We ran DFT-r2SCAN on orthorhombic Cs2TiO3 (No. 63) and found that its cell volume per atom is 23.4 A^3/atom.

We ran HSE06+D3 on SnAsI (R3m) and found that its cell volume per atom is 32.3 A^3/atom.

We ran DFT-r2SCAN on orthorhombic Pd4BiAs3 (No. 44) and found that its cell volume per atom is 18.5 A^3/atom.

We ran DFT-r2SCAN on triclinic HgAlF4 (No. 2) and found that its cell volume per atom is 14.9 A^3/atom.

When CdZr(BO3)2 (R-3) is calculated with r2SCAN+rVV10, the cell volume per atom is 10.9 A^3/atom.

We ran DFT-r2SCAN on rhombohedral Ba3WO6 (No. 148) and found that its cell volume per atom is 17.0 A^3/atom.

When monoclinic Li3Sc(BO3)2 (No. 5) is calculated with DFT-r2SCAN, the cell volume per atom is 9.4 A^3/atom. Measurements on Li3Sc(BO3)2 (P21/c) find a volume of 9.69 Å³/atom (293 K, diffraction).

We ran r2SCAN+rVV10 on tetragonal Pb2PaO4Cl (No. 123) and found that its cell volume per atom is 16.9 A^3/atom.

When monoclinic LiNi3O4 (No. 12) is calculated with r2SCAN+U, the cell volume per atom is 8.8 A^3/atom.

We ran DFT-r2SCAN on monoclinic GaSb(PO4)2 (No. 5) and found that its cell volume per atom is 14.9 A^3/atom.

When Rb2AuIrBr6 (Fm-3m) is calculated with r2SCAN+rVV10, the cell volume per atom is 29.1 A^3/atom.

When rhombohedral Ca2Si2I (No. 166) is calculated with r2SCAN+rVV10, the cell volume per atom is 25.0 A^3/atom.

When tetragonal HfNb6Pt (No. 99) is calculated with DFT-r2SCAN, the cell volume per atom is 18.1 A^3/atom.

When orthorhombic LiBiSe2 (No. 43) is calculated with r2SCAN+D4, the cell volume per atom is 24.2 A^3/atom.

We ran r2SCAN+rVV10 on orthorhombic AgBiBr4 (No. 74) and found that its cell volume per atom is 31.5 A^3/atom.

When orthorhombic Li2BeF4 (No. 62) is calculated with DFT-r2SCAN, the cell volume per atom is 12.5 A^3/atom. In the lab, Li2BeF4 (R-3) shows a volume of 10.82 Å³/atom (diffraction).